First-principles data

Calculations on a 2D sheet of ordered MoSe0.5S1.5 (+1.2% uniaxial strain along the shortest lattice vector) with PET-MAD-S 1.6 (machine-learned potential) yield an energy relative to the unstrained structure of 1.534 meV per atom and a uniaxial membrane stress (negative in compression) of 1.352 N/m.
Calculations on monoclinic Na1 Ni1 Se2 (space group C2/c) (-2% (001) biaxial strain) with DFT-PBEsol yield a mean atomic volume of 20 Å^3/atom.
Calculations on rhombohedral Ag5 Br2 N1 (space group R-3m) with DFT-PBEsol yield a mean atomic volume of 20 Å^3/atom.
Calculations on cubic Cu4 H1 N1 (space group P-43m) with SevenNet-l3i5 (machine-learned potential) (remark: doubtful: the cell is unstable against strain in DFT) yield an elastic constant C11 of 126.1 GPa, an elastic constant C12 of 103.3 GPa and an elastic constant C44 of -16.21 GPa.
With DFT-PBEsol, we obtain for a 2D sheet of Re1 S3 Se1 W1 a formation energy from the elements of -0.5 eV per atom.
With DFT-PBEsol, we obtain for orthorhombic Hf4 Sn1 Zr3 (space group Pmm2) (uniaxial [010] strain of -1%) a longest Hf bond length in the first coordination shell of 3.205 Å and an avg. transverse strain εT of 0.303 %.
Calculations on monoclinic ordered CoGe0.25Si0.75 (space group P21) (P = 10 GPa) with DFT-PBE yield a mean atomic volume of 11 Å^3/atom.
With CHGNet 0.3.0 (machine-learned potential), we obtain for bcc Mo a B0 of 292 GPa. Measurements on it find a bulk modulus of 259 GPa (polycrystal, 97.3% dense, ultrasonic interferometry with X-ray diffraction to 12 GPa).
With GFN1-xTB (tight binding), we obtain for NbMo3S8 (space group Pmm2) (remark: doubtful: it relaxed to a cell whose proportions differ from the given one's by over 8%) a mean atomic volume of 17 Å^3/atom.
Calculations on WC-type NbN with DFT-PBEsol (remark: doubtful: it includes the strain energy of another functional's geometry) yield an energy relative to the P63/mmc (form 1) phase of -204.2 meV per atom.
With DFT-PBEsol, we obtain for monoclinic Ge1 N4 Si2 (space group P21/m) (-1% (001) biaxial strain) a hole eff. mass (directional harmonic avg.) of 1.171 m_e.
Calculations on monoclinic ordered MnGeSeTe0.5S0.5 (space group Pm) with rVV10 (remark: not the ground state) yield a mean atomic volume of 23 Å^3/atom.
Calculations on monoclinic Al1 O3 Sc1 (space group Cm) with vdW-DF2 yield a formation energy from the elements of -3.6 eV per atom.
Calculations on GaBNAs (space group P-6m2) with r2SCAN+D3(BJ) yield a formation energy from the elements of 0.1 eV per atom.
With DFT-PBE, we obtain for rhombohedral Au4 Mg1 S6 (space group R-3m) a calculated density of 5.703 g/cm3, an average nearest-neighbor distance of 2.455 Å, a unit cell dimension a of 7.691 Å, a c of 17.13 Å and a mean Mg-site bond distance (CN = 6) of 2.612 Å.
With DFT-PBEsol, we obtain for orthorhombic Fe2 Ni1 Pt1 (space group Pmmm) (+3% (010) biaxial strain) (remark: doubtful) an energy relative to the unstrained structure of 18.81 meV per atom.